Al3 As1 P2 [Imm2, #44] by DFT-r2SCAN → crystal density 2.838 g/cm3, mean NN distance 2.382 Å, a 3.917 Å, lattice parameter b 11.75 Å, length of lattice vector c 5.538 Å, average distance from the Al site to its 4 nearest neighbors 2.399 Å
Ge1 Ni2 Si1 [P21/m, #11] by CHGNet 0.3.0 (machine-learned potential) → cell volume per atom 12.9 Å3/atom
Hf1 O2 [P42/nmc, #137], uniaxial [001] strain of -2% by DFT-PBEsol (remark: doubtful; without LO-TO splitting) → top zone-centre optical mode 686 cm^-1 [measured: unstrained Hf1 O2 (P21/c): highest zone-centre phonon = 773 cm⁻¹ (Raman scattering)]
CuGe2 [Fmmm] by PET-OMat-S (machine-learned potential) → heat of formation 0.13 eV per atom